DFT results

At the HSE06 level, wurtzite BeTe shows a theoretical band gap of 2.9 eV. Measurements on BeTe (F-43m) find a band gap of 2.8 eV (indirect).
According to HSE06, TmAgS2 (space group I41md) (remark: 4f levels left out) has a theoretical band gap of 1.9 eV.
According to HSE06, CuBeBr3 (space group P42/mnm) has a theoretical band gap of 4.1 eV.
According to r²SCAN+rVV10, Sc3PbH (space group Pm-3m) has a theoretical band gap of 0.0 eV.
According to HSE06, K2Au2ZrTe4 (space group C222) has a theoretical band gap of 1.7 eV.
According to r²SCAN+U, KCoO2 (space group I-42d) has a theoretical band gap of 1.3 eV.
According to r²SCAN, LaRhSi (space group I41md) has a theoretical band gap of 0.0 eV. Measurements on LaRhSi (cubic, P213) find a band gap of 0 eV (a metal, no gap).
At the r²SCAN level, ThAl4 (space group Imma) shows a theoretical band gap of 0.0 eV.
According to DD-r²SCANH with spin-orbit coupling, ZnIn2Te2O10 (space group P42/mnm) has a theoretical band gap of 3.8 eV.
According to HSE06, Li2SnF6 (space group P42/mnm) has a theoretical band gap of 7.7 eV.
At the GW (G₀W₀@r²SCAN) level, beta-Li2SO4 (space group P21/c) shows a theoretical band gap of 10.2 eV.
According to GGA-PBE, Ba3LaBi2 (space group Immm) has a theoretical band gap of 0.0 eV.
At the r²SCAN+rVV10 level, CsNaRu3As3 (space group P4mm) shows a theoretical band gap of 0.0 eV.
According to r²SCAN, NaMgVO4 (space group Cmcm) has a theoretical band gap of 4.0 eV.
According to r²SCAN+rVV10, Sc2OsTl (space group Fm-3m) has a theoretical band gap of 0.0 eV.
At the r²SCAN level, ThPt2 (space group I4/mmm) shows a theoretical band gap of 0.0 eV. As measured, ThPt2 (I4/mmm) has a band gap of 0 eV (metallic, no gap).
At the r²SCAN level, NaVN2 (space group Pna21) shows a theoretical band gap of 1.4 eV.
According to r²SCAN+rVV10, YBi2O4I (space group P4/mmm) has a theoretical band gap of 1.9 eV.
At the r²SCAN+rVV10 level, ZnSe (space group P4/nmm) shows a theoretical band gap of 2.1 eV. As measured, ZnSe (F-43m) has a band gap of 2.7 eV (bulk).
At the GGA-PBE level, BaLa2Au3Ge3 (space group P-6m2) (no spin) shows a theoretical band gap of 0.0 eV.
At the r²SCAN level, Be5CN2 (space group I-4m2) shows a theoretical band gap of 2.5 eV.
At the r²SCAN level, MnNiCu (space group Imm2) shows a theoretical band gap of 0.0 eV.
At the r²SCAN+rVV10 level, ZnGaAsBr (space group P63/mmc) shows a theoretical band gap of 0.6 eV.
According to HSE06, Li2TiMoO6 (space group Pnn2) has a theoretical band gap of 3.2 eV.
At the HSE06 level, RbNdO2 (space group R-3m) (remark: 4f levels left out) shows a theoretical band gap of 4.8 eV.
At the an optimally tuned hybrid with spin-orbit coupling level, Mg3ZnO4 (space group Cmmm) shows a theoretical band gap of 6.7 eV.
At the HSE06 level, SnF3 (space group R-3) shows a theoretical band gap of 4.5 eV.
According to DD-r²SCANH with spin-orbit coupling, LiGaSe2 (space group Pna21) has a theoretical band gap of 3.8 eV. Experimentally, it has a band gap of 3.34 eV (single crystal, 298 K).
At the r²SCAN level, Ta2VB6 (space group P6/mmm) shows a theoretical band gap of 0.0 eV.
According to DD-r²SCANH with spin-orbit coupling, CsScW2O8 (space group P-3m1) has a theoretical band gap of 7.8 eV.
According to r²SCAN+rVV10, MgZn2F6 (space group P-31m) has a theoretical band gap of 5.3 eV.
At the HSE06 level, Na4SiO4 (space group P-421c) shows a theoretical band gap of 5.1 eV.